Calculated properties

## HfZr2N [C2]
DFT-PBEsol results
volume: 17 Å³ per atom

## EuGe2-type BaSi2
DFT (LDA) results
volume: 24 Å³ per atom
expt.: volume 25.20 Å³/atom (diffraction)